First-principles data

compound & space group & functional & volume [Å³/atom] & lab value \\
\hline
Ga4SiGeTe2 & I-4 & DFT (PBEsol) & 26.1 & - \\
NbPtAu & Cmcm & PET-MAD-S 1.6 (machine-learned potential) & 16.6 & - \\
TaWMo2Ru2Pt2 & Cmmm & DFT (PBEsol) & 14.9 & - \\
tetragonal ThZn₄ & I4/mmm, #139 & DFT (r2SCAN) & 18.5 & volume = 18.87 Å³/atom (diffraction) \\
monoclinic Ca₈CuNi₃ & Pm, #6 & PET-OMat-S (machine-learned potential) & 28.9 & - \\
tetragonal Pd₅PtPb₁₄ & I4mm, #107 & DFT (r2SCAN) & 25.4 & - \\
orthorhombic La₂Fe₂CoPtB₄ & C222, #21 & hybrid DFT (HSE06) & 14.0 & - \\
A15 Nb3Al & Pm-3n & DFT (r2SCAN) & 17.4 & - \\
UMoC2 & Pnma & MACE-MPA-0 (machine-learned potential) & 12.6 & volume = 12.54 Å³/atom (diffraction) \\
tetragonal Hf₂ZrCu₅ & I4/mmm, #139 & DFT (r2SCAN) & 15.4 & - \\
monoclinic BaAu₄As₂ & C2/m, #12 & PET-OMat-S (machine-learned potential) & 25.2 & - \\
orthorhombic Ag₂CdSiS₂Te₂ & Fmm2, #42 & DFT (r2SCAN) & 26.7 & - \\